Formula  Space group  Case  Theory  Remark  Result  expt.
SrSbSe3  -  sheet  PBE  -  ionization potential 6.07 eV  -
rhombohedral ordered Sn$_{0.125}$Ge$_{0.875}$  R3m  Ga substitutional on Sn, substituted fraction x = 1/4  PBE  doubtful: it includes the strain energy of another functional's geometry  substitutional energy -0.33 eV  -
tetragonal LaPd$_2$Si$_2$  I4/mmm  -  PET-MAD-S 1.6 (machine-learned potential)  -  V/N 18.2 Å³ per atom  -
orthorhombic Si$_2$CGe  Pmm2  -  revTPSS  -  N(E) within ~0.4 eV of E$_F$ 0.133 states/eV per atom  -
tetragonal ZrS(110) surface  P4/nmm  thickness t = 5.1 Å  RPBE  doubtful: it includes the strain energy of another functional's geometry  surface energy γ 0.37 J/m²  -
cubic Be$_4$NiSi  F$\bar{4}$3m  Ge substitutional on Si, substituted fraction x = 1/8  WC  doubtful  N(E) within ~0.4 eV of E$_F$ 0.236 states/eV per atom  -
cubic In  I$\bar{4}$3m  substitutional Mg dopant (site 1 of 4), substituted fraction x = 1/29  SevenNet-l3i5 (machine-learned potential)  -  substitutional energy 0.11 eV  -
orthorhombic ordered In$_{0.8}$Ga$_{0.2}$Sb  Imm2  -  PBEsol  -  V/N 33.1 Å³ per atom  -
trigonal Al$_3$As$_2$Sb(11$\bar{2}$0) surface  P3m1  thickness t = 6.3 Å  HSE06@PBE  -  EA 4.75 eV  -
CuInO2  P3m1  -  r²SCAN  -  V/N 13.8 Å³ per atom  CuInO2 (R-3m): volume = 13.60 Å³/atom (diffraction)
simple cubic Ge  Pm-3m  neutral B interstitial, 32-atom cell  PBEsol  -  maximum atomic displacement in the host lattice 0.075 Å  -
trigonal TiZrS$_2$Se$_2$  P$\bar{3}$m1  -  r2SCAN+rVV10  -  N(E) within ~0.4 eV of E$_F$ 0.298 states/eV per atom  -
CaMg2  P63/mmc  -  PBE  -  heat of formation -0.11 eV per atom  formation enthalpy = -39.7 kJ/mol (C14)
fcc Cu  -  neutral interstitial H atom, periodic cell with 27 atoms  PBE  -  N(E) within ~0.4 eV of E$_F$ 0.282 states/eV per atom  -
NbSTe  -  sheet  PBEsol  -  a-axis lattice constant 3.251 Å; b-axis length 6.080 Å; ⟨d$_{NN}$⟩ 2.564 Å; distance between the outermost atomic planes 3.889 Å; mean interatomic distance between tellurium and its 3 nearest neighbouring atoms 2.844 Å  -
β-Ga$_2$O$_3$  C2/m  N substitutional on O (site 3 of 3), doped with 8.33% nitrogen  PBEsol  -  a-axis lattice constant 12.33 Å; b-axis length 3.058 Å; unit cell dimension c 5.829 Å; average nearest-neighbor distance at the 3-coordinate dopant site 1.930 Å; relative change in mean atomic volume 1.123 %  -
rhombohedral GeBiSbSe$_4$  R3m  2D form, 1-layer-thick film  PW91  doubtful  ionization potential 5.71 eV  -
orthorhombic Li$_2$TaNbO$_6$(010) surface  Amm2  thickness t = 13.3 Å  MACE-MPA-0 (machine-learned potential)  -  surface energy γ 0.29 J/m²  -
tetragonal HfZrGe$_2$O$_8$  I$\bar{4}$  Si substitutional on Ge (site 1 of 2), substituted fraction x = 1/4  PBEsol  -  computed largest energy gap near the Fermi level 3.865 eV; computed gap between the highest occupied and lowest unoccupied levels 3.865 eV  -
4H-SiC  -  neutral C-site vacancy (site 1 of 2), periodic cell with 72 atoms  r²SCAN  -  net spin magnetic moment per cell 2 Bohr magnetons; highest spin moment of any atom 0.110 Bohr magnetons  -
ordered HfS₀.₅Se₀.₅Te  P3m1  neutral Hf vacancy (3-fold site), supercell of 24 atoms  rev-vdW-DF2  -  N(E) within ~0.4 eV of E$_F$ 0.237 states/eV per atom  -
body-centered cubic Nb  -  neutral lattice vacancy, periodic cell with 32 atoms  r²SCAN  -  average outward displacement of the defect's nearest neighbors -0.158 Å; maximum atomic displacement in the host lattice 0.158 Å  -
GaGeTe  R-3m  neutral Cu interstitial, 24-atom cell, from the pure elements  PBE+D3(BJ)  -  formation energy 1.45 eV  -
orthorhombic CoPtGeSi(010) surface  Pmc2$_1$  thickness t = 12.1 Å  LDA  -  work function Φ 4.97 eV  -
rhombohedral Hg$_2$Mg$_3$S$_4$Se(11$\bar{2}$0) surface  R3m  thickness t = 4.1 Å  PBEsol  -  EA 3.76 eV  -
tetragonal NaAlSi  P4/nmm  -  PBEsol  -  N(E) within ~0.4 eV of E$_F$ 0.154 states/eV per atom  -
ScGaAlN3  I4mm  Sn substituting for Al, under -2% of biaxial strain in the (001) plane, 1 in 5  PBEsol  -  a-axis lattice constant 2.987 Å; unit cell dimension c 13.30 Å; average nearest-neighbor distance at the 6-coordinate dopant site 2.185 Å; relative change in mean atomic volume 3.546 %  -
tetragonal SrSnP(100) surface  P4/nmm  thickness t = 6.5 Å  PBEsol  -  N(E) within ~0.2 eV of E$_F$ 0.253 states/eV per atom  -
NaZnSb  P4/nmm  (100) surface, 4.4 Å film  r²SCAN  -  ionization potential 3.45 eV  -
bct Si  I4/mmm  -  PBEsol  -  elastic constant C$_{44}$ 50.89 GPa  -
Ta3Fe  Fm-3m  -  RPBE  doubtful  enthalpy of mixing ΔH$_{mix}$ with respect to pure Im$\bar{3}$m tantalum and Im$\bar{3}$m iron 30.24 meV/atom  -
cubic Bi$_5$Si$_3$  Pm$\bar{3}$m  -  RPBE  doubtful: it includes the strain energy of another functional's geometry  enthalpy of mixing ΔH$_{mix}$ with respect to pure Pm$\bar{3}$m silicon and Pm$\bar{3}$m bismuth 263.0 meV/atom  -